{"formula": "ScInO₃", "sg": "P2/m", "case": "same cell size and shape as GaInO₃", "xc": "HSE06+BSE", "binding energy Eb of the lowest-energy direct exciton [eV]": 0.879, "lowest bright exciton energy [eV]": 2.101}
{"formula": "KZnP", "sg": "P6̄m2", "lab value": "KZnP (P63/mmc): volume = 24.48 Å³/atom (diffraction)", "xc": "PBEsol", "V/N [Å³ per atom]": 24}
{"formula": "Fe₂AlSe₂", "sg": "I4/mmm", "xc": "revTPSS", "E_f [eV per atom]": 0.0}
{"formula": "FeCo₂Pt₃", "sg": "Cm", "xc": "PBEsol", "V/N [Å³ per atom]": 13}
{"formula": "Ni₅Sn", "sg": "C2/m", "xc": "r2SCAN", "V/N [Å³ per atom]": 12}
{"formula": "Ti₂Ge", "sg": "I4/mcm", "xc": "RPA@r²SCAN", "E_f [eV per atom]": -0.6}
{"formula": "InAl₃PAs₃", "sg": "P3m1", "xc": "GFN1-xTB (tight binding)", "V/N [Å³ per atom]": 23}
{"formula": "AgAlTiSe₄", "sg": "I4̄", "xc": "optB88-vdW", "calculated E_gap [eV]": 1.0}
{"formula": "Ag₃NbO₄", "sg": "I4̄2m", "xc": "r2SCAN", "calculated minimum direct energy gap [eV]": 0.809}
{"formula": "delta-AuSn", "sg": "P63/mmc", "case": "-1.5% uniaxial strain along [0001]", "xc": "PBEsol", "density of electronic states g(E) within roughly 0.2 eV on either side of the Fermi level [states/eV per atom]": 0.326, "average Fermi velocity [10⁵ m/s]": 11.55, "σ (uniaxial, tension positive) [GPa]": -2.330}
{"formula": "TiNbV₂N₄", "sg": "P4/mmm", "xc": "GFN1-xTB (tight binding)", "V/N [Å³ per atom]": 8}
{"formula": "Mg4AuCu2Al", "sg": "C2/m", "case": "+1.5% shear strain between [100] and [010]", "xc": "PBEsol", "avg. NN distance rNN [Å]": 2.715, "minimum first-shell distance around Au [Å]": 2.704, "maximum distance from Au to its first-shell neighbors [Å]": 2.777}
{"formula": "B19 MoRh", "sg": "Pmma", "case": "under uniaxial strain of +2.4% in the [100] direction, other dimensions fixed", "xc": "PET-MAD-S 1.6 (machine-learned potential)", "total energy per atom referenced to zero strain [meV per atom]": 11.17, "σ (uniaxial, tension positive) [GPa]": 10.12}
{"formula": "Ca₃NdPd₄", "sg": "P4/mmm", "xc": "PBEsol", "E_f [eV per atom]": -0.6}
{"formula": "ZrSb", "sg": "P213", "xc": "r2SCAN", "V/N [Å³ per atom]": 23}
{"formula": "K₂MoOCl₅", "sg": "I4mm", "case": "-1% uniaxial deformation along [100]", "xc": "HSE06", "magnetic moment per atom [μB per atom]": 0.1}
{"formula": "KTcBr₆", "sg": "R3̄", "xc": "r2SCAN", "V/N [Å³ per atom]": 32}
{"formula": "Zr₄TiNbN₆", "sg": "Amm2", "xc": "PET-OMat-S (machine-learned potential)", "E_f [eV per atom]": -1.6}
{"formula": "Ca₄SbBr₅", "sg": "C2/m", "case": "+1.5% uniaxial deformation along [010]", "xc": "HSE06", "electron effective mass m* [mₑ]": 0.48}
{"formula": "AuCu₃Sn₄", "sg": "P3̄m1", "xc": "PET-MAD-S 1.6 (machine-learned potential)", "V/N [Å³ per atom]": 20}
{"formula": "CoNi₃Ge₂", "sg": "P3m1", "case": "same cell size and shape as PtNi₃Ge₂", "xc": "PBEsol", "magnetic moment per atom [μB per atom]": 0.0}
{"formula": "Cu₅Pb", "sg": "C2/m", "xc": "r2SCAN", "E_f [eV per atom]": 0.2}
{"formula": "OsTlBr6", "sg": "R-3m", "case": "+1.5% uniaxial strain along [11-20]", "xc": "PBEsol", "maximum site-projected spin moment [Bohr magnetons]": 1.609, "total energy per atom referenced to zero strain [meV per atom]": 0.032, "σ (uniaxial, tension positive) [GPa]": 0.036}
{"formula": "IrAuF₆", "sg": "R3̄", "xc": "LDA", "magnetic moment per atom [μB per atom]": 0.1}